First-principles data

With HSE, we obtain for a neutral P vacancy (site 4 of 8) in Ga7AlP8 (Cm) (32 atoms per supercell) a calculated largest spacing between adjacent energy levels near the Fermi level of 0.516 eV and a calculated ε(lowest unoccupied) − ε(highest occupied) of 0.000 eV.
With rVV10, we obtain for a Sb-for-Se substitution (next to 3 Sn) in SnPtS3Se (Cm) (1 of 6 replaced) a calculated largest spacing between adjacent energy levels near the Fermi level of 0.201 eV and a calculated ε(lowest unoccupied) − ε(highest occupied) of 0.000 eV.
With GGA-PBEsol, we obtain for a Cl-for-O substitution (2-fold site) in Rb3NaW2O8 (P-3m1) (1 of 24 replaced) a calculated largest spacing between adjacent energy levels near the Fermi level of 2.922 eV and a calculated ε(lowest unoccupied) − ε(highest occupied) of 0.908 eV.
With HSE, we obtain for a S-for-O substitution in KScO2 (P63/mmc) (1 of 16 replaced) a calculated largest spacing between adjacent energy levels near the Fermi level of 4.604 eV and a calculated ε(lowest unoccupied) − ε(highest occupied) of 4.604 eV.
With HSE, we obtain for a Na-for-Mg substitution (site 1 of 2) in Mg2SiO4 (magnesium orthosilicate) (P-3m1) (1 of 12 replaced) a calculated largest spacing between adjacent energy levels near the Fermi level of 6.228 eV, a calculated ε(lowest unoccupied) − ε(highest occupied) of 0.057 eV, a total spin moment per cell of 1 Bohr magnetons and a largest single-site spin moment (m_max) of 0.063 Bohr magnetons. In the lab, undoped Mg2SiO4 (forsterite, Pnma) shows a band gap of 8.8 eV.
With GGA-PBEsol, we obtain for a neutral S vacancy (next to 3 Hf, 3 S and 1 Zr) in HfZr2S6 (P-3m1) (36 atoms per supercell) a calculated largest spacing between adjacent energy levels near the Fermi level of 0.281 eV and a calculated ε(lowest unoccupied) − ε(highest occupied) of 0.000 eV.
Calculations on a neutral Te vacancy in Na2TiTeO6 (R3) (40-atom cell) with DSH (remark: doubtful) yield a calculated largest spacing between adjacent energy levels near the Fermi level of 4.103 eV.
With r²SCAN, we obtain for Cd substituting for Sb in BaCuSbSe3 (P-1) (1 in 6) a calculated largest spacing between adjacent energy levels near the Fermi level of 0.985 eV and a calculated ε(lowest unoccupied) − ε(highest occupied) of 0.000 eV.
Calculations on Si substituting for B (site 2 of 4) in Ga3AlB4N8 (P3m1) (25% Si) with HSE (remark: doubtful: the moment doesn't fit the electron count, so bands are partly filled on this k-mesh) yield a calculated largest spacing between adjacent energy levels near the Fermi level of 2.452 eV, a calculated ε(lowest unoccupied) − ε(highest occupied) of 0.000 eV, a total spin moment per cell of 0.667 Bohr magnetons and a largest single-site spin moment (m_max) of 0.074 Bohr magnetons.
Calculations on a S-for-Cl substitution in FrCdCl3 (P63/mmc) (1 of 18 replaced) with HSE yield a calculated largest spacing between adjacent energy levels near the Fermi level of 2.476 eV, a calculated ε(lowest unoccupied) − ε(highest occupied) of 1.937 eV, a total spin moment per cell of 1 Bohr magnetons and a largest single-site spin moment (m_max) of 0.535 Bohr magnetons.
Calculations on a Fe-for-Co substitution in Li2CoSnS4 (Pc) (1 of 4 replaced) with r2SCAN0 yield a calculated largest spacing between adjacent energy levels near the Fermi level of 3.917 eV, a calculated ε(lowest unoccupied) − ε(highest occupied) of 3.917 eV, a total spin moment per cell of 13 Bohr magnetons and a largest single-site spin moment (m_max) of 3.608 Bohr magnetons. In the lab, undoped Li2CoSnS4 (monoclinic, Pc) shows a band gap of 2.42 eV.
With DD-PBE0, we obtain for neutral antisite Al on the Ga sublattice in GaAl5Sb6 (Pmm2) (48 atoms per supercell) a calculated largest spacing between adjacent energy levels near the Fermi level of 1.488 eV and a calculated ε(lowest unoccupied) − ε(highest occupied) of 1.488 eV.
With HSE, we obtain for SnB2TiO6 (R-3) a calculated largest spacing between adjacent energy levels near the Fermi level of 3.170 eV and a calculated ε(lowest unoccupied) − ε(highest occupied) of 3.170 eV.
With HSEsol, we obtain for C substituting for Si in Ge5Si (P31m) (1 in 6) a calculated largest spacing between adjacent energy levels near the Fermi level of 0.332 eV and a calculated ε(lowest unoccupied) − ε(highest occupied) of 0.332 eV.
With DFT-LDA, we obtain for a Se-for-S substitution in BaCuAsS4 (I-4) (25% Se doping) a calculated largest spacing between adjacent energy levels near the Fermi level of 0.919 eV and a calculated ε(lowest unoccupied) − ε(highest occupied) of 0.919 eV.
With HISS, we obtain for BeY3CrS7 (P63) (remark: not the ground state) a calculated largest spacing between adjacent energy levels near the Fermi level of 2.329 eV, a calculated ε(lowest unoccupied) − ε(highest occupied) of 2.329 eV and a largest single-site spin moment (m_max) of 2.958 Bohr magnetons.
Calculations on a Pt-for-Al substitution in 2H delafossite silver aluminate (12.5% Pt doping) with r²SCAN yield a calculated largest spacing between adjacent energy levels near the Fermi level of 1.415 eV and a calculated ε(lowest unoccupied) − ε(highest occupied) of 0.000 eV. Measurements on undoped AgAlO2 (orthorhombic β, Pna21) find a band gap of 2.95 eV.
With rSCAN, we obtain for ZrSSe (P3m1) a calculated largest spacing between adjacent energy levels near the Fermi level of 0.558 eV and a calculated ε(lowest unoccupied) − ε(highest occupied) of 0.558 eV. As measured, ZrSSe (alloy, P-3m1) has a band gap of 1.32 eV (optical absorption).
With revM11, we obtain for K3NaZn2Sn2 (Pm) a calculated largest spacing between adjacent energy levels near the Fermi level of 4.471 eV and a calculated ε(lowest unoccupied) − ε(highest occupied) of 4.471 eV.
Calculations on a neutral S vacancy (site 2 of 4) in CdS (cadmium sulfide) (R3m) (32 atoms per supercell) with DFT-LDA yield a calculated largest spacing between adjacent energy levels near the Fermi level of 1.595 eV and a calculated ε(lowest unoccupied) − ε(highest occupied) of 1.595 eV. Experiment gives undoped CdS (P63mc) a band gap of 2.4 eV (bulk).
With r2SCAN+rVV10, we obtain for Pb substituting for Cu in delafossite CuAlO2 (R-3m) (6.25% Pb) a calculated largest spacing between adjacent energy levels near the Fermi level of 1.276 eV and a calculated ε(lowest unoccupied) − ε(highest occupied) of 0.000 eV.
Calculations on a Bi-for-Se substitution (next to 3 Ba, 1 Ca and 2 Sn) in Ba2CaSnSe4 (P2/m) (1 of 16 replaced) with B1WC yield a calculated largest spacing between adjacent energy levels near the Fermi level of 1.207 eV, a total spin moment per cell of 1 Bohr magnetons and a largest single-site spin moment (m_max) of 0.198 Bohr magnetons.
Calculations on Cd3Zn5Se8 (Pmm2) with r²SCAN yield a calculated largest spacing between adjacent energy levels near the Fermi level of 1.405 eV and a calculated ε(lowest unoccupied) − ε(highest occupied) of 1.405 eV.
With SG4, we obtain for neutral antisite C on the Zn sublattice in SrZnC2N4 (P21/m) (32 atoms per supercell) a calculated largest spacing between adjacent energy levels near the Fermi level of 1.870 eV and a calculated ε(lowest unoccupied) − ε(highest occupied) of 1.870 eV.